At the PBE level, orthorhombic Ga3AlP4 (space group Amm2, No. 38) shows a volume of 20.9 Å3/atom.

According to PBEsol, alpha-PbO2-type MgH2 (relaxed from Pca21) has a volume of 9.8 Å3/atom. Experimentally, MgH2 (P42/mnm) has a volume of 10.27 Å³/atom (diffraction).

According to PBEsol, CrZrCN (space group R3m) (-0.5% biaxial strain in the (0001) plane) (remark: not the ground state) has a volume of 10.3 Å3/atom.

According to optB88-vdW, Hf2Au (space group I4/mmm) has a volume of 20.4 Å3/atom. When Hf2Au (I4/mmm) is measured, the volume is 20.19 Å³/atom (diffraction).